Computed values

PBE predicts that PdAu in R-3m (-1.5% biaxial strain in the (10-10) plane, other dimensions held) has a DOS within ~0.2 eV of EF of 0.628 states/eV per atom, a mean magnitude of the group velocity on the Fermi surface of 5.250 10⁵ m/s, a strain energy Es of 7.674 meV per atom and an avg. in-plane stress (+ = tension) of -5.093 GPa. PBE gives LiMg2Pt in Fm-3m (+0.5% biaxial strain in the (001) plane) a volume of 16.8 Å^3/atom. rev-vdW-DF2 gives PbTiCSe in R3m a unit-cell parameter a of 3.798 Å, a cell length c of 23.63 Å, a mass per unit volume of 5.839 g/cm3, a mean NN distance of 2.162 Å, a shortest Ti–neighbor distance in the first coordination shell of 1.850 Å and a longest Ti–X distance (X = first-shell neighbor) of 1.850 Å. MACE-MPA-0+D3(BJ) (machine-learned potential) gives SnGe3Si2N8 in Pm (remark: without LO-TO splitting) a highest-frequency Γ mode without LO–TO splitting of 940 1/cm. r2SCAN gives Cu2NiSe3 in P-6m2 (at 4.5 GPa) a DOS within ~0.4 eV of EF of 0.556 states/eV per atom, a spin polarization near EF of -32.87 % and a largest on-site spin moment of 0.686 μB. PBEsol predicts that CdO in Fm-3m has a polycrystalline longitudinal elastic wave velocity vl of 5.066 km/s, a S-wave velocity of the polycrystalline material of 2.428 km/s and a Debye temperature derived from elastic moduli of 345.7 K. When it is measured, the Debye temperature is 255 K (NaCl structure, diffraction, neutral-atom scattering factors, X-ray Debye-Waller factors). rigid-ion Morse (force field) gives Ba2SrTi3O9 in Cm (+0.5% biaxial strain in the (001) plane) (remark: doubtful) a volume of 12.7 Å^3/atom. r2SCAN predicts that La2WO6 in P2_12_12_1 (+2% uniaxial strain along [010]) has a calculated lowest direct bandgap of 3.759 eV. PET-OMat-S+D3(BJ) (machine-learned potential) predicts that Al3P2As in Imm2 has a G_VRH of 43.86 GPa, an aggregate Young's modulus Y (VRH) of 111.9 GPa, a Poisson's ratio (Voigt–Reuss–Hill average) of 0.276, an empirically estimated Vickers hardness of 6.623 GPa, a polycrystalline longitudinal elastic wave velocity vl of 7.032 km/s and a S-wave velocity of the polycrystalline material of 3.913 km/s. PBEsol gives BiNbSb2O10 in Pm a formation energy from the elements of -1.48 eV per atom. revPBE+D3(BJ) gives fcc Ag (-1% uniaxial strain along [001]) a volume of 16.6 Å^3/atom. In the lab, unstrained Ag (Fm-3m) shows a volume of 17.06 Å³/atom (diffraction). PET-OMat-S (machine-learned potential) gives Al2NP in R3m (-0.8% uniaxial strain along [1-100]) a strain energy Es of 0.404 meV per atom and a tension-positive uniaxial stress of -1.137 GPa. mBJ gives Al4PAs3 in I-42m a direction-averaged hole mass mh (harmonic mean) of 0.336 m_e. GFN1-xTB (tight binding) predicts that Al3PAs2 in P3m1 (on the lattice of Ga3PAs2) has a lowest zone-center optical phonon frequency (negative if imaginary) of 54.17 1/cm. rigid-ion Morse (force field) gives Ge2SnSiO8 in Immm a volume of 9.8 Å^3/atom. r2SCAN+D3(BJ) gives Ga2Ge4O11 in P-1 (on the lattice of In2Ge4O11) (remark: doubtful) a direction-averaged hole mass mh (harmonic mean) of 3.966 m_e.